DFT results

Task: estimate the HSE06 result for ordered In0.25Al0.75P0.25Sb0.75 (space group R3m, No. 160).
Answer: computed lowest direct bandgap 1.434 eV

Q: What does HSE06 give for MoHgO4 (space group C2/c, No. 15)?
A: The computed lowest direct bandgap is 3.839 eV.

Q: What does DSH give for BeGeN2 (space group I-42d, No. 122) (+1.6% equibiaxial strain in (100))?
A: The computed lowest direct bandgap is 5.093 eV.
In the lab, unstrained BeGeN2 (Pmc21) shows a band gap of 4.9 eV (powder, diffuse reflectance).

Task: estimate the PBEsol result for SnCdPb2S4 (space group R3m, No. 160).
Answer: computed lowest direct bandgap 0.289 eV

Task: estimate the r2SCAN result for MgCaSe2 (space group R-3m, No. 166) (fixed CaMgS2 cell).
Answer: computed lowest direct bandgap 3.759 eV

Q: What does vdW-DF2 give for AgNO3 (space group R-3c)?
A: The computed lowest direct bandgap is 1.744 eV.

Task: estimate the rSCAN result for Al2CaC2 (space group P-3m1, No. 164) (-3.6% equibiaxial strain in (0001)).
Answer: computed lowest direct bandgap 2.174 eV

Task: estimate the LDA result for MgK2H3F (space group Immm, No. 71) (-1% equibiaxial strain in (001)).
Answer: computed lowest direct bandgap 3.746 eV

Q: What does mBEEF give for ZnMgGeS4 (space group I-4, No. 82) (uniaxial [110] strain of +2.4%, laterally clamped)?
A: The computed lowest direct bandgap is 2.943 eV.

Task: estimate the HSE06 result for BaSi2 (space group P4332) (-1.2% biaxial strain in the (001) plane).
Answer: computed lowest direct bandgap 0.366 eV, ΔE vs. the undeformed cell 2.480 meV atom⁻¹ and average in-plane normal stress (+ tensile, − compressive) -1.286 GPa
Measurements on BaSi2 (Pnma) find a smallest direct gap of 1.39 eV (film, 500 nm, 295 K, direct absorption edge from photocurrent spectrum).

Task: estimate the HSE06+D3(BJ) result for Mo2WS5Te (space group P3m1, No. 156) (-0.5% equibiaxial strain in (0001)).
Answer: computed lowest direct bandgap 1.462 eV, ΔE vs. the undeformed cell 0.953 meV atom⁻¹ and average in-plane normal stress (+ tensile, − compressive) -1.593 GPa

Q: What does rVV10 give for SnZrHfS6 (space group R3, No. 146) (at 1 gigapascals)?
A: The computed lowest direct bandgap is 0.885 eV.

Task: estimate the DD-RSH-CAM+SOC result for Zn2Ge2P2SbAs (space group P1) (+0.8% biaxial strain in the (001) plane).
Answer: computed lowest direct bandgap 1.028 eV

Task: estimate the TASK result for Cd4S2SeTe (space group I-42m).
Answer: computed lowest direct bandgap 2.034 eV

Task: estimate the B1WC result for Al5GaAs6 (space group P-4m2, No. 115).
Answer: computed lowest direct bandgap 2.147 eV

Q: What does B3PW91 give for HgPdTl2Cl6 (space group C2/m, No. 12) (shear strain of +3% between the [001] and [010] directions)?
A: The computed lowest direct bandgap is 3.248 eV.